According to DFT-r2SCAN, Cd3ZnSe4 in R3m has a ρ$_{calc}$ of 5.469 g/cm3, an average distance from each atom to its closest neighbor of 2.577 Å, a cell length a of 4.245 Å, a c lattice constant of 41.93 Å and an average of the 4 shortest interatomic distances from the Se site of 2.609 Å.

At the SCAN level, InVSe2 in P-6m2 (+2.25% shear strain between [0001] and [1-100]) shows a density of states within about 0.2 eV of the Fermi energy of 0.562 states/eV per atom and an average band velocity magnitude at E$_F$ of 3.570 10⁵ m/s.

At the r2SCAN+D4 level, Mg$_2$Cd$_3$Se$_2$Te$_3$ in No. 44 (pressure: 8 GPa) shows an average high-frequency dielectric constant of 6.024 and a n$_∞$ (orientational average) of 2.454.

According to PET-OMat-S (machine-learned potential), CuNi4Al5 in P4/mmm has a compression modulus of 148 GPa.

At the DFT-r2SCAN level, BaSr$_3$Cl$_4$I$_4$ in No. 107 shows a ρ$_{calc}$ of 3.936 g/cm3, an average distance from each atom to its closest neighbor of 3.233 Å, a cell length a of 7.660 Å, a c lattice constant of 15.09 Å and an average of the 10 shortest interatomic distances from the I site of 3.667 Å.

According to PET-OMAD-S+D3(BJ) (machine-learned potential), In$_5$Al$_2$P$_4$As$_3$ in No. 160 ((0001) biaxial strain, ε = +2.4%) (remark: without LO-TO splitting) has a highest-frequency Γ mode without LO–TO splitting of 436 cm⁻¹.

According to DFT-r2SCAN, K3Ag2AuF6 in C2/m (remark: without LO-TO splitting) has a highest-frequency Γ mode without LO–TO splitting of 523 cm⁻¹.

At the rVV10 level, In$_4$Se$_5$S in No. 8 (remark: doubtful: the gap is so narrow that the bands may be inverted) shows a hole conductivity effective mass (directional harmonic mean) of 0.584 m_0.

According to TM, Nb$_{10}$CrRe in No. 139 has a density of states within about 0.4 eV of the Fermi energy of 1.123 states/eV per atom.

At the WC level, In$_4$AlPSb$_4$ in No. 160 shows a volume of 31.9 Å3/atom.

According to DFT-r2SCAN, Bi4Mg4Rb3K in I4mm, No. 107 has a theoretical band-gap energy of 0.86 eV.

At the evGW0@r2SCAN level, Sr$_2$BiTaO$_6$ in No. 225 shows a theoretical minimum direct energy gap of 3.480 eV.

According to DFT-PBEsol, Nb2RuCu in Cmmm has a lowest optical phonon frequency at Γ (imaginary shown as negative) of 105.9 cm⁻¹.

At the DFT-r2SCAN level, β-Ga$_2$O$_3$ (uniaxial [010] strain of -1%) shows a volume of 10.5 Å3/atom. Measurements on unstrained Ga2O3 (C2/m) find a volume of 10.44 Å³/atom (273 K, diffraction).

At the DFT-r2SCAN level, Nb$_4$GaSi in No. 97 (at the lattice parameters of Zr$_4$GaSi) shows a lowest optical phonon frequency at Γ (imaginary shown as negative) of 87.15 cm⁻¹.

According to DFT (LDA), HgCdSTe in No. 160 has a volume of 28.5 Å3/atom.

According to LAK, HfTi$_2$Mo in No. 71 has a theoretical band-gap energy of 0.00 eV.

According to DFT-r2SCAN, LuNbSe4 in C2/c has a formation energy of -1.23 eV per atom.

According to DFT-HSE06, Ac$_2$YTl$_3$Te$_6$ in No. 12 ((010) biaxial strain, ε = +1%) has a cell length a of 8.209 Å, a unit-cell edge length b of 13.97 Å, a c lattice constant of 8.671 Å, a ρ$_{calc}$ of 6.765 g/cm3, an average distance from each atom to its closest neighbor of 3.254 Å and a minimum first-shell coordination distance d$_{min}$ of Te of 3.126 Å.

According to DFT (LDA), ScPdGa in No. 187 has a density of states within about 0.2 eV of the Fermi energy of 0.578 states/eV per atom and an average band velocity magnitude at E$_F$ of 4.474 10⁵ m/s.

According to DFT-PBEsol, K$_2$MgC$_2$O$_6$ in No. 166 has a volume of 12.0 Å3/atom.

At the r2SCAN+D3(BJ) level, Eu2GaAl in R3m (remark: doubtful: it relaxed to a cell whose proportions differ from the given one's by over 8%) shows a compression modulus of 28 GPa.

According to DFT-HSE06, CaAg$_2$Se$_2$ in No. 164 has a formation energy of -0.99 eV per atom.

According to DFT-PBEsol, ZrHgSe$_2$ in No. 160 (remark: without LO-TO splitting) has a highest-frequency Γ mode without LO–TO splitting of 254 cm⁻¹.

At the MACE-MPA-0 (machine-learned potential) level, Sr$_2$Al$_3$Ge in No. 166 (remark: without LO-TO splitting) shows a highest-frequency Γ mode without LO–TO splitting of 230 cm⁻¹.

According to HSE12, MgSe in No. 160 (uniaxial [1$\bar{1}$00] strain of -1.6%) has a theoretical band-gap energy of 3.97 eV. In experiments on unstrained MgSe (zinc blende, F-43m), the band gap is 4.05 eV (300 K).

According to PET-OMat-S (machine-learned potential), Cu$_2$InAlSe$_4$ in No. 121 has a G$_{VRH}$ of 23.75 GPa, a Young's modulus (Voigt–Reuss–Hill average) of 62.79 GPa, a C$_{11}$ of 78.40 GPa, a C$_{12}$ of 51.00 GPa, a C$_{13}$ of 48.16 GPa and a C$_{33}$ of 77.00 GPa.

According to r2SCAN+SOC, Li$_3$VS$_3$Se in No. 160 has a volume of 26.8 Å3/atom.

According to SCAN+rVV10, W$_5$Ru$_3$ in No. 65 has a formation energy of 0.08 eV per atom.

According to vdW-DF2, CuAgGa4As2Te4 in C222 has a G$_{VRH}$ of 17.31 GPa, a Young's modulus (Voigt–Reuss–Hill average) of 44.83 GPa, a highest phonon frequency at q = 0 for the cell used in the calculation of 210.3 cm⁻¹, an enthalpy of mixing ΔH$_{mix}$ from the I$\bar{4}$m2 end members CuGa$_2$AsTe$_2$ and AgGa$_2$AsTe$_2$ of 5.096 meV per atom, a VRH Poisson's ratio of 0.295 and a speed of sound (longitudinal, polycrystalline) of 3.448 km s⁻¹.

At the DFT-r2SCAN level, Cs$_4$STe in No. 166 shows a volume of 52.5 Å3/atom.

According to DFT-HSE06, Cd$_3$HgSTe$_3$ in No. 6 (pressure: 1.5 GPa) has a theoretical minimum direct energy gap of 0.977 eV.